Computed values

[vdW-DF-cx] ordered AuAlSTe0.5Se0.5 (space group P1, No. 1): calculated bandgap energy = 1.79 eV
[DD-r2SCANH] TiAuGa (space group F-43m, No. 216), on the lattice of HfAuGa: calculated bandgap energy = 0.80 eV
[hybrid DFT (HSE06)] BiInF4 (space group C2/c): calculated bandgap energy = 3.28 eV
[SOGGA] Ba2O8IBr3 (space group C2): calculated bandgap energy = 1.39 eV
[hybrid DFT (HSE06)] D022 hafnium trialuminide: calculated bandgap energy = 0.00 eV
[hybrid DFT (HSE06)] hcp silver (space group P63/mmc, No. 194), +4.5% shear strain between [0001] and [11-20]: calculated bandgap energy = 0.00 eV; vs measured: unstrained Ag (phase not stated): band gap 0 eV (a metal, no gap)
[DFT (r2SCAN)] Rh3Pd3Zn3InGa2 (space group Cmm2, No. 35): calculated bandgap energy = 0.00 eV
[TASK] InHBrI (space group R3m, No. 160) (remark: doubtful: the result may owe much to the strain of another method's geometry): calculated bandgap energy = 0.00 eV
[DFT (PBEsol)] TiPt (space group Cmcm, No. 63): calculated bandgap energy = 0.00 eV
[DFT (r2SCAN)] MnSeF (space group P3m1, No. 156), +0.75% shear strain between [11-20] and [1-100]: calculated bandgap energy = 0.00 eV
[hybrid DFT (HSE06)] delafossite silver aluminate (space group R-3m, No. 166): calculated bandgap energy = 2.77 eV; vs measured: optical gap 3.6 eV (powder, diffuse reflectance)
[MS-B86bl] Hf2InN (space group P63/mmc, No. 194): calculated bandgap energy = 0.00 eV
[B3LYP] 3R-molybdenum ditelluride, +3% biaxial strain in the (0001) plane: calculated bandgap energy = 1.22 eV; vs measured: unstrained MoTe2 (P63/mmc): band gap 1.0 eV (single crystal, resistivity versus temperature)
[AM05] GaAl2N3 (space group Immm, No. 71): calculated bandgap energy = 2.69 eV; vs measured: GaAl2N3 (alloy, P63mc): band gap 4.87 eV (film, optical transmittance and reflectance)
[vdW-DF-C09] ordered InTe0.5Se0.5 (space group Cm, No. 8): calculated bandgap energy = 0.22 eV
[hybrid DFT (HSE06)] Ge4Si3C (space group P3m1): calculated bandgap energy = 0.00 eV